Simulation summary

At the HSE06 level, Ga2CuPS2 (space group I-4m2, #119) (+3% uniaxial strain along [001]) shows a lattice parameter a of 3.755 Å, a unit-cell parameter c of 16.74 Å, a calculated density of 4.194 g/cm3, a mean nearest-neighbor separation of 2.333 Å, a shortest S–neighbor distance in the first coordination shell of 2.327 Å and a maximum first-shell bond length around sulfur of 2.343 Å.
When S (Pnnm) is measured, a = 4.725, b = 9.104, c = 14.532 Å (diffraction, on the paper's own axes). When unstrained S (cyclododecasulfur (S12), orthorhombic, Pnnm) is measured, the density is 2.02 g/cm³ (single crystal, X-ray). At the r2SCAN+D3(BJ) level, cyclododecasulfur (S) (+0.8% biaxial strain in the (010) plane) shows a lattice parameter a of 4.665 Å, a unit-cell parameter b of 9.083 Å, a unit-cell parameter c of 14.65 Å, a calculated density of 2.059 g/cm3, a mean nearest-neighbor separation of 2.050 Å and a shortest S–neighbor distance in the first coordination shell of 2.049 Å.
According to r2SCAN, Sn2NiCuAg4 (space group Pm, #6) (+1% uniaxial strain along [100]) has a lattice parameter a of 5.291 Å, a unit-cell parameter b of 4.508 Å, a unit-cell parameter c of 5.762 Å, a calculated density of 9.585 g/cm3, a mean nearest-neighbor separation of 2.683 Å and a shortest Cu–neighbor distance in the first coordination shell of 2.648 Å.
At the r2SCAN+D3(BJ) level, C8H10ClN3O (space group P-1) (at 0.5 GPa) shows a lattice parameter a of 6.915 Å, a unit-cell parameter b of 8.307 Å, a unit-cell parameter c of 8.505 Å, a calculated density of 1.508 g/cm3, a mean nearest-neighbor separation of 1.137 Å and a shortest N–neighbor distance in the first coordination shell of 1.021 Å.